Computed values

Within WC, MgCu2SiSe4 (space group Pmn21) (-4.5% uniaxial strain along [100]) is found to have a computed bandgap of 0.80 eV. cubic cesium hexabromostannate was studied in HSE06, where its computed bandgap equals 2.37 eV. L12 Ag3In (pressure: 15 GPa) was studied in LDA, where its computed bandgap equals 0.00 eV. Within optB86b-vdW, Nb4Se5Te3 (space group P3m1) is found to have a computed bandgap of 0.00 eV. In the lab, unstrained FeSi (cubic, P213) shows a band gap of 0.06 eV (single crystal, electrical resistivity). B20 iron monosilicide (ε_[001] = +0.8%, uniaxial) was studied in HSE06 (remark: doubtful: the step to a band edge, which was taken from another method's bands, may not hold here), where its computed bandgap equals 1.43 eV. Within PBE+D3, AlBNP (space group P-6m2, no. 187) (ε_[11-20] = -1%, uniaxial) (remark: doubtful: the gap is so narrow that the bands may be crossed or inverted) is found to have a computed bandgap of 0.13 eV. HfSi5N8 (space group Pm, no. 6) (+3.6% biaxial (001) strain at constant perpendicular cell length) was studied in PBE, where its computed bandgap equals 2.71 eV. BaCaTi2O6 (space group P4/mmm, no. 123) (P4/mmm-ordered, unlike-pair fraction 33%) was studied in PBE, where its computed bandgap equals 1.81 eV. Zn2NiO3 (space group P-3m1, no. 164) was studied in HSE06, where its computed bandgap equals 2.81 eV. When Na3Bi (P63/mmc) is measured, the band gap is 0.3 eV (film, 2 layers, 5 K, scanning tunnelling spectroscopy). Within r2SCAN, cubic sodium bismuthide is found to have a computed bandgap of 0.28 eV. TiSiC2 (space group P63mc, no. 186) (ε_[0001] = +3%, uniaxial) was studied in PBE0, where its computed bandgap equals 2.60 eV. TaVN2 (space group P-6, no. 174) (ε_[1-100] = +0.75%, uniaxial) was studied in r2SCAN, where its computed bandgap equals 0.00 eV. Within revPBE, WVO4 (space group Cmmm, no. 65) is found to have a computed bandgap of 0.00 eV. Within PBEsol, TiMoN (space group P3m1, no. 156) is found to have a computed bandgap of 0.00 eV. Within PBE0@PBE, ordered Hg0.25Zn0.75S (space group P3m1, no. 156) (+2% biaxial (10-10) strain at constant perpendicular cell length) is found to have a computed bandgap of 2.46 eV. As measured, Sn0.125Ge0.875 (alloy, Fd-3m) has a band gap of 0.44 eV (film, 295 K, micro-photoluminescence peak of the direct band-edge emission). ordered Sn0.125Ge0.875 (space group Amm2, no. 38) was studied in MS2, where its computed bandgap equals 0.00 eV. As measured, unstrained SrTiO3 (Pm-3m) has a band gap of 3.2 eV (bulk). Within GW (G0W0@PBE), cubic STO (ε_biax = -0.5% in the (001) plane) is found to have a computed bandgap of 3.20 eV. ZrGeSi2O8 (space group P3, no. 143) (pressure: 8 GPa) was studied in PBE0@PBE, where its computed bandgap equals 7.35 eV. NaLiSn4As4 (space group P2/m, no. 10) (ε_biax = -0.8% in the (001) plane) was studied in SCAN, where its computed bandgap equals 0.00 eV. Within vdW-DF-C09, ordered Ge2.5Si0.5N4 (space group Pm, no. 6) is found to have a computed bandgap of 2.25 eV. Within PW91, RuWO5 (space group I4mm, no. 107) (cell parameters taken from SnWO5) is found to have a computed bandgap of 0.00 eV. Within HSE06, BaPbHf2O6 (space group P4/mmm, no. 123) is found to have a computed bandgap of 4.71 eV. Within HSE03, YGaAl2N4 (space group Pmmm, no. 47) is found to have a computed bandgap of 2.72 eV. Within r2SCAN, Hg2AuBi (space group F-43m, no. 216) (pressure: 3 GPa) is found to have a computed bandgap of 0.00 eV.